Computed values

DFT (PBEsol) gives ordered Mg0.5Zn0.5O [#156] (under biaxial strain of +3% in the (0001) plane) a static dielectric constant κ of 8.4.
DFT (r2SCAN) predicts that t-tellurium has a lowest zone-center optical phonon frequency (negative if imaginary) of 82.21 1/cm.
DFT (PBE) gives In5BN6 [#8] (remark: doubtful) a G_H of 62.37 GPa, a polycrystalline Young's modulus (Hill) of 162.8 GPa, a Poisson's ratio (Voigt–Reuss–Hill average) of 0.305, a longitudinal sound speed in the polycrystalline material of 5.770 km s⁻¹, a v_t (polycrystal) of 3.056 km s⁻¹ and a Θ_D (elastic) of 423.3 K.
rigid-ion Morse (force field) gives SnZnCu2O4 [#164] (under biaxial strain of -1.5% in the (0001) plane) a strain energy E_s of 4.349 meV per atom and a direction-averaged in-plane stress σ_ip (positive for tension) of -3.631 GPa.
PBE0@PBE predicts that ordered MoS1.5Se0.5 [#156] (under biaxial strain of +1.5% in the (0001) plane) has a calculated energy gap of 1.71 eV. Measurements on MoS1.5Se0.5 (alloy, P63/mmc) find an optical gap of 1.79 eV (1 layer, photoluminescence).
LDA+U gives sodium chromite [#12] (fixed CuCrO2 cell) a calculated energy gap of 0.79 eV.
SevenNet-0 (machine-learned potential) predicts that ordered Ta0.2Nb0.8N [#166] (at 12 GPa) has a mean atomic volume of 10.6 Å3/atom.
DFT (PBE) gives SnMnAg2S4 [#121] a net spin moment of 0.62 Bohr magnetons per atom.
DFT (PBE) gives WInAl5O12 [#1] a calculated energy gap of 2.91 eV.
DFT (r2SCAN) predicts that ordered In0.5Al0.5P0.5Sb0.375As0.125 [#160] (under biaxial strain of +1% in the (0001) plane, other dimensions fixed) has a strain energy E_s of 2.567 meV per atom and a direction-averaged in-plane stress σ_ip (positive for tension) of 1.502 GPa.
PBE+D3(BJ) predicts that MoTaS2Se2 [#156] (under biaxial strain of -4.5% in the (0001) plane) has an average DOS within approximately ±0.2 eV of the Fermi level of 0.501 states/eV per atom, a strain energy E_s of 64.84 meV per atom and a direction-averaged in-plane stress σ_ip (positive for tension) of -12.60 GPa.
DFT (PBEsol) gives GaYBa2S5 [#36] (under biaxial strain of -1.5% in the (010) plane) a strain energy E_s of 2.668 meV per atom and a direction-averaged in-plane stress σ_ip (positive for tension) of -1.097 GPa.